{"formula": "CaTaN2", "sg": "R-3m", "case": "compare: mixture", "xc": "DFT-LDA", "volume V calculated within the local density approximation (LDA) [A^3/atom]": 11.51, "LDA formation energy [eV atom⁻¹]": -1.630, "experiment": "formation enthalpy -643.7 kJ/mol, or -1.668 eV/atom (powder, high-temperature oxide melt drop solution calorimetry)"}
{"formula": "ZrNbC2", "sg": "R-3m", "case": "compare: elements", "xc": "DFT-LDA", "volume V calculated within the local density approximation (LDA) [A^3/atom]": 11.60, "LDA formation energy [eV atom⁻¹]": -0.806}
{"formula": "ScNi2Al", "sg": "Fm-3m", "case": "compare: mixture", "xc": "DFT-LDA", "volume V calculated within the local density approximation (LDA) [A^3/atom]": 12.93, "LDA formation energy [eV atom⁻¹]": -0.670}
{"formula": "InSb2Te4", "sg": "R-3m", "case": "compare: mixture", "xc": "DFT-LDA", "volume V calculated within the local density approximation (LDA) [A^3/atom]": 29.86, "LDA formation energy [eV atom⁻¹]": -0.153}
{"formula": "Ta5Al3C", "sg": "P63/mcm", "case": "compare: mixture", "xc": "DFT-LDA", "volume V calculated within the local density approximation (LDA) [A^3/atom]": 14.89, "LDA formation energy [eV atom⁻¹]": -0.363}
{"formula": "Zr3N", "sg": "R-3c", "case": "compare: mixture", "xc": "DFT-LDA", "volume V calculated within the local density approximation (LDA) [A^3/atom]": 17.26, "LDA formation energy [eV atom⁻¹]": -1.108}
{"formula": "LiMgPdSb", "sg": "F-43m", "case": "compare: mixture", "xc": "DFT-LDA", "volume V calculated within the local density approximation (LDA) [A^3/atom]": 16.37, "LDA formation energy [eV atom⁻¹]": -0.626}
{"formula": "Lu2W3O12", "sg": "Pbcn", "case": "compare: mixture", "xc": "DFT-LDA", "volume V calculated within the local density approximation (LDA) [A^3/atom]": 19.49, "LDA formation energy [eV atom⁻¹]": -2.855}